Calculated properties

Formula	Symmetry	Case	Functional	Remark	Result	expt.
Ge₄NbTi₂Zr₃	Amm2, No. 38	+1.6% equibiaxial strain in (100)	DFT (PBEsol)	-	reflectance at 589 nm 49.95 %; n at 589 nm 3.446; extinction coefficient at 589 nm 2.788; n at 193 nm 1.798; extinction coefficient at 193 nm 2.800	-
Ir7RhNi2	P3m1	-	HSE06 hybrid DFT	-	formation energy from the elements 0.14 eV atom⁻¹	-
Kr	Fm3̄m, No. 225	at 6 GPa	LDA+SOC	-	electron band mass 0.34 mₑ	Kr (solid, Fm-3m) at ambient pressure: electron mass 0.5 m_e (from Wannier series of methyl iodide impurity, impurity absorption spectra)
CdPb₃Se₄	P4/mmm, No. 123	+1% equibiaxial strain in (100)	r2SCAN meta-GGA	-	E_strained − E_unstrained 1.544 meV per atom; average in-plane stress (tensile positive) 0.938 GPa	-
Ir3Rh3Pt2Al8	C2/m	-	rev-vdW-DF2	doubtful: it includes the strain energy of another functional's geometry	E − E(Fmm2 order, 57% unlike pairs) -5.132 meV per atom	-
AlCuHgTe₃	Cm, No. 8	-	r2SCAN meta-GGA	-	average volume per atom 29.9 Å^3/atom	-
YAgCuCd	F-43m	-	DFT (PBEsol)	-	density of electronic states g(E) within roughly 0.2 eV on either side of the Fermi level 0.702 states/eV per atom; Fermi velocity averaged over the Fermi surface 4.905 10⁵ m/s	-
Cu₂Pd₃W	P4/mmm, No. 123	+2% equibiaxial strain in (001)	r2SCAN+SOC	-	density of electronic states g(E) within roughly 0.2 eV on either side of the Fermi level 0.503 states/eV per atom; E_strained − E_unstrained 4.932 meV per atom; average in-plane stress (tensile positive) 2.817 GPa	-
Mo₃Ti	Fm3̄m, No. 225	-	DFT-LDA	-	density of electronic states g(E) within roughly 0.2 eV on either side of the Fermi level 0.810 states/eV per atom; Fermi velocity averaged over the Fermi surface 5.659 10⁵ m/s	-
Bi₂O₆W	C2/m, No. 12	uniaxial [010] strain of -4.5%	HSE06 hybrid DFT	-	calculated lowest direct band-gap energy E_dir 3.218 eV	-
C₈Ge₇Nb	P3m1, No. 156	-	DFT (PBEsol)	doubtful: the average over energy may be far from the value at the Fermi level itself, and can even change the other way	density of electronic states g(E) within roughly 0.4 eV on either side of the Fermi level 0.127 states/eV per atom	-
Cu2FeAlO4	P-3m1	-	MS-B86bl	-	total magnetic moment per atom 0.12 μB/atom	-
GeTa2C2Sn	I-4m2	-	DFT (PBEsol)	-	crystal density 9.284 g/cm³; average nearest-neighbor distance ⟨dNN⟩ 2.166 angstrom; unit cell dimension a 3.300 angstrom; c-axis length 18.96 angstrom; average distance from the Ta site to its 2 nearest neighbors 2.027 angstrom	-
B19 PtV	Pmma, No. 51	uniaxial [100] strain of +1.2%	TM	-	average volume per atom 14.0 Å^3/atom	unstrained PtV (P4/mmm): volume 14.08 Å³/atom (diffraction)
CaSn4Se5	R-3m	-	AM05	doubtful: the gap is so narrow that the bands may be crossed or inverted	calculated lowest direct band-gap energy E_dir 0.047 eV	-
AlCu₂GaS₂Se₂	C2, No. 5	-	DD-RSH-CAM	-	calculated lowest direct band-gap energy E_dir 2.594 eV	-
Mg₃S₂SeTeZn	Fmm2, No. 42	-	HSE06 hybrid DFT	-	calculated band-gap energy 2.41 eV	-
La₂O₆ScY	P6̄m2, No. 187	-	MS2	-	formation energy from the elements -3.40 eV atom⁻¹	-
AgCd₅	P4/mmm, No. 123	-	WC	doubtful	density of electronic states g(E) within roughly 0.2 eV on either side of the Fermi level 0.387 states/eV per atom	-
thiourea (CH₄N₂S)	Pnma, No. 62	-	DD-RSH-CAM	-	calculated band-gap energy 6.47 eV	-
Fe6Al5Ga3	Pm	-	r2SCAN meta-GGA	doubtful	average volume per atom 13.6 Å^3/atom	-
TiCr2	Fd-3m	-	optB88-vdW	-	density of electronic states g(E) within roughly 0.2 eV on either side of the Fermi level 0.579 states/eV per atom	-
La4AuAg2In	R-3m	-	PET-MAD-S 1.6 (machine-learned potential)	-	C44 13.18 GPa; Hill-averaged Poisson ratio 0.399; polycrystalline longitudinal sound velocity 3.008 km/s; transverse sound velocity vt of the polycrystalline aggregate 1.233 km/s; elastic-constant Debye temperature TD 136.8 K	-
Mg4Sn2STe5	P3m1	-	HSE06 hybrid DFT	doubtful: it includes the strain energy of another functional's geometry	formation energy from the elements -0.74 eV atom⁻¹	-